First-principles data

Formula & Symmetry & Theory & Effective isotropic shear modulus μ [GPa] & Young's modulus of a randomly oriented polycrystal [GPa] & Polycrystalline Poisson's ratio ν & C11 [GPa] & C12 [GPa] & C13 [GPa] & experimental value \\
\hline
layered perovskite Sr$_{2}$RuO$_{4}$ & I4/mmm & PBE0 & 78.1 & 199 & 0.273 & 308 & 76.4 & 72.4 & shear modulus = 66.8 GPa (a Voigt average, at room temperature, from the elastic constants, on a single crystal), C11 = 232 GPa (single crystal, 300 K, resonant ultrasound spectroscopy), C12 = 106 GPa (single crystal, 300 K, resonant ultrasound spectroscopy), C13 = 71 GPa (300 K, resonant ultrasound spectroscopy) \\